Formula, Symmetry, System, Functional, Atomic volume [Å³/atom], observed
NbP₂Ta, "P3̄m1, no. 164", -, DFT (PBEsol), 16, -
alpha-N₄Si₃, -, +3% biaxial strain parallel to (112̄0), GFN1-xTB (tight binding), 12, unstrained N4Si3 (P31c): volume = 10.49 Å³/atom (diffraction)
GeZrO3, I4/m, at 1.5 GPa, r2SCAN+rVV10, 15, -
O₈SnTi₃, "P3m1, no. 156", -, rigid-ion Morse (force field), 25, -
MgZn, "P6₃/mmc, no. 194", +1% biaxial strain parallel to (0001), CHGNet 0.3.0 (machine-learned potential), 18, -
FeTe₃Y, "Pm3̄m, no. 221", -, DFT (PBE), 27, -
MgN₂Si, "R3̄m, no. 166", -, DFT (PBE), 9, -
ClO₄Tl, "F4̄3m, no. 216", +3% biaxial strain parallel to (001), DFT (PBE), 20, unstrained ClO4Tl (F-43m): volume = 18.36 Å³/atom (diffraction)
GeN₂Zn, "R3m, no. 160", -, DFT (r2SCAN), 12, GeN2Zn (Pna21): volume = 11.40 Å³/atom (diffraction)
Ni5Ga3, Cmmm, -, MACE-MPA-0 (machine-learned potential), 12, volume = 11.92 Å³/atom (diffraction)
CoFe₂Mn₂Ni₃, "P4mm, no. 99", -, MEAM (force field), 12, -
CoRuSi₄, "R3̄m, no. 166", -, DFT (PBE), 14, -
Hg2ClI, I4mm, +1% uniaxial strain along [110], DFT-LDA, 29, -
N₆Ti₅Zr, "C2/m, no. 12", +1% biaxial strain parallel to (001), GFN1-xTB (tight binding), 9, -
NaCl-type AsLa, -, -, DFT (PBE), 30, volume = 29.09 Å³/atom (diffraction)
MoSSe, "P3̄m1, no. 164", -, rev-vdW-DF2, 19, -
Sc2InGaO6, R3, +2% biaxial strain in the (11-20) plane, MACE-MPA-0 (machine-learned potential), 12, -
SnSi3CGe3, Pm, +1% biaxial strain in the (001) plane, PET-OMat-S (machine-learned potential), 20, -
Hg₂SSe, "P3m1, no. 156", +2.4% biaxial strain parallel to (0001), PET-OMat-S (machine-learned potential), 30, -
Co₆Fe₆NiPt, "P4mm, no. 99", [100] axis strained uniaxially by +1.5%, MACE-MPA-0 (machine-learned potential), 12, -
MoN₂Nb, "P3̄m1, no. 164", -, SevenNet-l3i5 (machine-learned potential), 11, -
In3Ga2P3As2, R3m, at 2 GPa, DFT (PBEsol), 24, -
AlO₄Ti₂, "Fd3̄m, no. 227", at 12 GPa, GFN1-xTB (tight binding), 9, -
SSe₂Sn₃, "P3̄m1, no. 164", -, DFT (PBEsol), 25, -